Simulation summary

crystal	symmetry	system	functional	result	experiment
molybdenum mononitride	P6<sub>3</sub>/mmc, no. 194	O at the N position, 25% O	GGA-PBE	density of states N(E) averaged over approximately E<sub>F</sub> ± 0.4 eV 0.590 states/eV per atom	-
Li<sub>3</sub>Ag	Fm-3m, no. 225	neutral missing Ag atom, 32-atom cell	LAK	density of states N(E) averaged over approximately E<sub>F</sub> ± 0.4 eV 0.331 states/eV per atom	-
hexagonal MnFeP	-	-	r²SCAN	density of states N(E) averaged over approximately E<sub>F</sub> ± 0.4 eV 0.349 states/eV per atom; spin polarisation near the Fermi level 3.11 %; maximum atom-resolved spin moment 3.227 μ_B	MnFeP (Pnma): ordered moment = 2.6 μB (for Mn)
TaW<sub>2</sub>SnSe<sub>3</sub>S<sub>5</sub>	P3m1, no. 156	neutral missing Se atom (next to 3 W), 48-atom cell	RPBE	density of states N(E) averaged over approximately E<sub>F</sub> ± 0.4 eV 0.328 states/eV per atom	-
TaWMoAs<sub>2</sub>P	Cm, no. 8	-	DFT-LDA	density of states N(E) averaged over approximately E<sub>F</sub> ± 0.4 eV 0.445 states/eV per atom; mixing energy relative to TaWMoP<sub>3</sub> and TaWMoAs<sub>3</sub> in the Amm2 structure 18.17 meV/atom	-
bcc tantalum	-	-	r²SCAN	density of states N(E) averaged over approximately E<sub>F</sub> ± 0.4 eV 1.241 states/eV per atom	-
HfTaSi4	P21/m	-	GGA-PBE	density of states N(E) averaged over approximately E<sub>F</sub> ± 0.4 eV 0.397 states/eV per atom	-
NbV3O8	Cmmm	-	GGA-PBE	density of states N(E) averaged over approximately E<sub>F</sub> ± 0.4 eV 0.433 states/eV per atom; spin polarisation near the Fermi level 87.71 %; maximum atom-resolved spin moment 1.042 μ_B	-
Ni3In	Pm-3m	neutral Ni vacancy, 32-atom cell	GGA-PBE	density of states N(E) averaged over approximately E<sub>F</sub> ± 0.4 eV 1.022 states/eV per atom; spin polarisation near the Fermi level -31.21 %; net magnetic moment of the simulation cell (spin only) 5.157 μ_B; maximum atom-resolved spin moment 0.329 μ_B	-
TaWN<sub>2</sub>	P-6m2, no. 187	O at the N position, 1 in 18	r²SCAN	density of states N(E) averaged over approximately E<sub>F</sub> ± 0.4 eV 0.372 states/eV per atom	-
CsCl-type YCu	-	-	r²SCAN	density of states N(E) averaged over approximately E<sub>F</sub> ± 0.4 eV 0.616 states/eV per atom	-
GeSiC	P3m1, no. 156	neutral missing Si atom (3-fold site), 24-atom cell	GGA-PBEsol	density of states N(E) averaged over approximately E<sub>F</sub> ± 0.4 eV 0.149 states/eV per atom	-